Formula  Symmetry  Functional  Remark  Cell volume per atom [Å³ per atom]  measured
tetragonal Bi2SnCd  I-42d  GGA-PBEsol  -  37  -
tetragonal SnMg2SrSi  I4mm  r²SCAN  -  25  -
In2CrAlO6  R3  LDA  -  10  -
orthorhombic Au4Pd3  Immm  GGA-PBEsol  -  16  -
monoclinic Ag2Ca3Ba2  C2/m  PET-MAD-S 1.6 (machine-learned potential)  doubtful: it relaxed to a cell whose proportions differ from the given one's by over 8%  38  -
tetragonal NbYSi  I4/mmm  PET-OMat-S (machine-learned potential)  -  21  -
monoclinic Co2Ge3O8  C2/m  PET-OMat-S (machine-learned potential)  -  11  -
monoclinic AlSb  Cm  PET-MAD-S 1.6 (machine-learned potential)  -  25  AlSb (F-43m): volume 28.86 Å³/atom (diffraction)
tetragonal V2Ti  I4/mmm  GGA-PBEsol  -  14  -
monoclinic NbTaAlScO8  Cm  GGA-PBEsol  -  13  -
monoclinic BaSbAs  P21/m  r²SCAN  -  33  -
monoclinic Hf2MgS4  C2/m  r²SCAN  -  20  -
rock-salt SnSe  Fm-3m  LDA  -  26  volume 27.27 Å³/atom (diffraction)
orthorhombic AlCu4La  Cmmm  r²SCAN  -  16  -
Sr2PdZn  R3m  GGA-PBEsol  -  32  -
monoclinic FeNbTa4  C2/m  HSE12s  doubtful  18  -
orthorhombic Cu10Ni3Co3  Cmmm  PET-OMat-S (machine-learned potential)  -  11  -
tetragonal Al  I4/mmm  EAM (force field)  -  16  Al (Fm-3m): volume 16.41 Å³/atom (diffraction)
cubic CrRb3F6  Fm-3m  r2SCAN+rVV10  -  18  -
monoclinic RbCsH2Br2Cl2  C2  GGA-PBEsol  -  30  -
orthorhombic TiMgN2  Pnma  PET-OMat-S+D3(BJ) (machine-learned potential)  -  11  -
orthorhombic AlBiO3  Pcca  GGA-PBEsol  -  13  -
BaSr2In3Sn3H3  R3  HSE06  -  25  -
tetragonal Pd8Mo  I4/mmm  GGA-PBEsol  -  15  -